DFT results

Crystal & Space group & Method & Electron effective mass [electron masses] & measured \\
\hline
tetragonal MgCdZn$_2$O$_4$ & I$\bar{4}$2m, No. 121 & r²SCAN, without spin-orbit coupling, over all directions & 0.24 & - \\
stannite Ag$_2$ZnSnS$_4$ & - & r²SCAN+rVV10, without spin-orbit coupling, over all directions & 0.16 & - \\
orthorhombic BaZn$_2$O$_3$ & Immm, No. 71 & HSE06 with spin-orbit coupling where it matters, over all directions & 0.34 & - \\
bunsenite (NiO) & - & r²SCAN+U, without spin-orbit coupling, over all directions & 1.17 & - \\
NaTlS3 & Cmc21 & r²SCAN+rVV10, without spin-orbit coupling, over all directions & 0.65 & - \\
tetragonal Ba$_7$SrTi$_8$O$_{24}$ & I4mm, No. 107 & HSE06 with spin-orbit coupling where it matters, over all directions & 0.67 & - \\
orthorhombic PbB$_4$O$_7$ & Pmn2$_1$, No. 31 & r2SCAN & 0.66 & - \\
monoclinic Bi$_2$In$_4$Se$_9$ & P2$_1$/m, No. 11 & r²SCAN, over all directions & 0.28 & - \\
monoclinic BaSr$_2$Y$_2$Cu$_2$PtO$_{10}$ & Cm, No. 8 & r²SCAN+rVV10 & 11.72 & - \\
ThGeO4 & I41/a & r²SCAN, without spin-orbit coupling, over all directions & 0.76 & - \\
Bi2O2Se & I4/mmm & r2SCAN & 0.19 & electron mass = 0.14 m_e (body-centred tetragonal, single crystal, in the basal plane, 10 K, ARPES) \\
tetragonal LiHgPS$_4$ & I$\bar{4}$, No. 82 & r2SCAN & 0.55 & - \\
orthorhombic KNaSiF$_6$ & Pnma, No. 62 & r²SCAN+rVV10 & 0.58 & - \\
monoclinic Ga$_2$Si$_2$O$_7$ & C2/c, No. 15 & r²SCAN+rVV10 & 0.41 & - \\
monoclinic Mg$_2$Sn$_2$As$_3$P & C2, No. 5 & r²SCAN+rVV10, without spin-orbit coupling, over all directions & 0.12 & - \\
Tl2PbW2O8 & R-3m & r²SCAN+rVV10 & 1.14 & - \\